BaCo2Si2O7 (C2/c): theory against experiment

### Volume
| source | value | notes |
|---|---|---|
| r²SCAN+U | 13.3 Å³/atom | calculated |
| lab | 13.22 Å³/atom | diffraction |